Calculated properties

When Rh3Te8 (space group R-3) (-2.25% uniaxial strain along [1-100], other dimensions held) is calculated with PBEsol (remark: doubtful), the ΔE vs. the undeformed cell is 5.483 meV atom⁻¹.
When In₄S (space group P-42₁c) is calculated with PBEsol (remark: doubtful), the unit-cell parameter c is 6.497 angstrom.
In the lab, K2PdC2 (P-3m1) shows an optical gap of 2.55 eV (at the absorption edge's inflection point, at an unstated temperature, by diffuse reflectance, on a powder). We ran vdW-DF-cx on K₂PdC₂ (space group P-3m1) (-1.2% [0001] uniaxial strain) and found that its theoretical band gap is 1.5 eV.
We ran PBEsol on MnIrGa₂ (space group P4/mmm) (+0.5% [100] uniaxial strain) and found that its net magnetic moment μ is 0.6 Bohr magnetons per atom.
When α-Si₃N₄ (biaxially strained by -3% in the (0001) plane) is calculated with PBE, the harmonic mean of the directional hole effective masses is 1.605 m_0 and the ⟨σ∥⟩ (tension positive) is -14.65 GPa.
We ran PBEsol on Sr₂TiCrO₆ (space group P4/mmm) (in the Sr₂ZrCrO₆ lattice) and found that its density of states within about 0.2 eV of the Fermi energy is 0.369 states/eV per atom, its spin polarization P close to the Fermi level is 99.99 % and its largest atomic spin magnetic moment is 1.882 μB.
When SnGeO₄ (space group Cmmm) (+1.5% [010] uniaxial strain) is calculated with PBE, the length of lattice vector a is 6.543 angstrom, the unit-cell edge length b is 6.745 angstrom, the unit-cell parameter c is 3.073 angstrom, the ρ_calc is 6.253 g/cm^3, the average distance from each atom to its closest neighbor is 1.956 angstrom and the shortest O–X distance (X in the first shell) is 1.917 angstrom.
When Na2AuP (space group Cmcm) (+1% uniaxial strain along [001]) is calculated with PBE, the length of lattice vector a is 8.753 angstrom, the unit-cell edge length b is 6.752 angstrom, the unit-cell parameter c is 6.024 angstrom, the ρ_calc is 5.110 g/cm^3, the average distance from each atom to its closest neighbor is 2.669 angstrom and the shortest P–X distance (X in the first shell) is 2.406 angstrom.
When an ultrathin sheet of SnSiTe is calculated with LDA, the work function Φ is 5.1 eV.
When Pb₃ZrTi₂O₉ (space group Pm) (+1.5% shear deformation between [100] and [010]) is calculated with PBEsol (remark: doubtful), the harmonic mean of the directional hole effective masses is 0.514 m_0.
Experimentally, ReSTe (F-43m) has a volume of 21.19 Å³/atom (diffraction). When ReSTe (space group P6₃mc) is calculated with LDA, the volume per atom is 19 Å3/atom.
When Cr₂SbP₂ (space group P6₃/mmc) is calculated with rev-vdW-DF2, the length of lattice vector a is 3.093 angstrom, the unit-cell parameter c is 17.90 angstrom, the ρ_calc is 6.445 g/cm^3 and the average distance from each atom to its closest neighbor is 2.385 angstrom.
When Ba₃SrTa₂O₉ (space group P-3m1) (+1.6% (11-20) biaxial strain, out-of-plane dimension fixed) is calculated with HSEsol, the theoretical smallest valence-to-conduction band gap at the same k-point is 5.002 eV.
As measured, VFe (Pm-3m) has a volume of 12.32 Å³/atom (diffraction). When CsCl-type VFe is calculated with r²SCAN (remark: doubtful), the volume per atom is 13 Å3/atom.
When Pb₂Ge₂Se₂TeS (space group Pm) is calculated with optB88-vdW (remark: doubtful: it includes the strain energy of another functional's geometry), the ΔHf is -0.4 eV per atom.
We ran PBEsol+D3(BJ) on alpha-quartz SiO₂ (space group P3₂21) (biaxially strained by -2.4% in the (0001) plane) (remark: doubtful) and found that its harmonic mean of the directional hole effective masses is 3.211 m_0.
When Sr₂ZrSnO₆ (space group P4/mmm) is calculated with PBEsol, the volume per atom is 14 Å3/atom.
We ran PBE on BaSrHfPbO₆ (space group Pmm2) (remark: doubtful) and found that its harmonic mean of the directional hole effective masses is 1.279 m_0.
When Co2NiSi6 (space group P-3m1) is calculated with PBE, the volume per atom is 13 Å3/atom.
When RbKAg₂ (space group Fm-3m) (external pressure of 2 GPa) is calculated with r²SCAN, the density of states within about 0.2 eV of the Fermi energy is 0.119 states/eV per atom.
When BaSnP2O8 (space group C2/m) is calculated with LDA (remark: doubtful), the harmonic mean of the directional hole effective masses is 2.381 m_0.
Measurements on unstrained KTaO3 (Pm-3m) find a volume of 12.69 Å³/atom (298 K, diffraction). We ran SCAN on perovskite KTaO₃ (biaxially strained by -3.6% in the (001) plane) and found that its volume per atom is 12 Å3/atom.
We ran PBEsol on wurtzite CuH (remark: doubtful) and found that its C11 is 170.9 GPa, its C12 is 105.1 GPa, its C13 is 104.7 GPa and its C33 is 170.3 GPa.
We ran PBEsol on GaAl₃P₃As (space group Cm) (biaxially strained by +2% in the (001) plane) and found that its length of lattice vector a is 13.19 angstrom, its unit-cell edge length b is 3.978 angstrom, its unit-cell parameter c is 6.668 angstrom, its ρ_calc is 3.080 g/cm^3, its average distance from each atom to its closest neighbor is 2.390 angstrom and its shortest Al–X distance (X in the first shell) is 2.367 angstrom.
When BAlP₂ (space group R3m) is calculated with PBEsol, the total (electronic + ionic) dielectric constant is 11.
When WMo2S4Se2 (space group P3m1) (+1.5% uniaxial strain along [1-100]) is calculated with PBE0@PBE, the theoretical smallest valence-to-conduction band gap at the same k-point is 2.225 eV.
When AlBN2 (space group R3m) is calculated with HSE06@PBE, the theoretical smallest valence-to-conduction band gap at the same k-point is 5.365 eV.
We ran GFN1-xTB (tight binding) on NbWMo2S8 (space group Pmm2) and found that its density of states within about 0.4 eV of the Fermi energy is 0.364 states/eV per atom, its Hill shear modulus is 24.75 GPa, its aggregate Young's modulus Y (VRH) is 64.54 GPa and its Poisson's ratio from the Hill-averaged bulk and shear moduli is 0.304.
Experiment gives unstrained GaSb (F-43m) a density of 5.619 g/cm³ (single crystal, 293 K). When cubic GaSb (biaxially strained by +4.5% in the (001) plane) is calculated with PBEsol, the ρ_calc is 5.353 g/cm^3, the average distance from each atom to its closest neighbor is 2.687 angstrom, the shortest Ga–X distance (X in the first shell) is 2.687 angstrom, the longest Ga–neighbour distance in the first coordination sphere is 2.687 angstrom and the strain perpendicular to the (001) plane is -4.575 %.
We ran PBEsol on Sc2PbS4 (space group Pnma) (-1.2% biaxial strain in the (001) plane) (remark: doubtful) and found that its harmonic mean of the directional hole effective masses is 0.619 m_0.
In experiments on unstrained WMoS4 (alloy, P63/mmc), the band gap is 1.4 eV (photoluminescence at ambient conditions). We ran GW (G0W0 from LDA) on WMoS₄ (space group P-6m2) (+3.6% strain along the [0001] axis, no transverse cell relaxation) and found that its theoretical band gap is 1.5 eV.
When RuBC (space group P-6m2) is calculated with RPBE (remark: not the ground state), the net magnetic moment μ is 0.3 Bohr magnetons per atom.